DFT results

Formula & Space group & Case & measured & Theory & Remark & Result \\
\hline
copper(II) oxide (CuO) & P6$_3$/mmc, No. 194 & +2% (0001) biaxial strain & unstrained CuO (C2/c): volume 10.13 Å³/atom (diffraction) & PBE+D3(BJ) & - & volume 12.7 Å³ per atom \\
HfTi$_6$N$_7$ & I4/mmm, No. 139 & - & - & LAK & - & calculated band gap 0.00 eV \\
TiZrSe4 & Imma & - & - & GGA-PBE & - & formation energy -1.25 eV per atom \\
1T-palladium ditelluride & - & +1% (0001) biaxial strain & - & GGA-PBE & - & lowest optical phonon at the zone centre (negative if imaginary) 70.26 cm⁻¹ \\
La$_2$LuTaO$_7$ & Cmmm, No. 65 & - & - & MACE-MPA-0 (machine-learned potential) & - & shear modulus (Hill average) 69.77 GPa; Young's modulus (Hill average) 178.7 GPa \\
magnesium dichloride (MgCl$_2$) & - & free-standing 2D crystal & - & HSE & - & calculated band gap 7.51 eV \\
SnGe$_2$S$_3$ & Cm, No. 8 & - & - & optB86b-vdW & doubtful: the gap is so narrow that the bands may be inverted & electron effective mass 0.29 electron masses \\
H$_2$NiO$_2$ & P-3m1, No. 164 & +1.5% (0001) biaxial strain & unstrained H2NiO2 (beta, brucite type, P-3m1): ordered moment 2 μB (powder, for Ni, neutron diffraction) & LDA+U & - & largest spin moment on one atom 1.675 μB; energy relative to the unstrained cell 2.357 meV/atom; mean in-plane stress, positive in tension 3.857 GPa \\
Li$_2$ZrWO$_6$ & R3, No. 146 & -1.5% (0001) biaxial strain & - & HSE06@PBE & - & calculated smallest direct gap 5.125 eV \\
CaCu5-type lanthanum pentanickel & P6/mmm, No. 191 & P = 8 GPa & - & GGA-PBEsol & - & change in volume -4.531 % \\
CdHfSi$_2$O$_7$ & C2, No. 5 & - & - & GGA-PBE & - & calculated smallest direct gap 3.915 eV \\
IrPtCu$_6$ & P-6m2, No. 187 & - & - & GGA-PBEsol & - & volume 12.3 Å³ per atom \\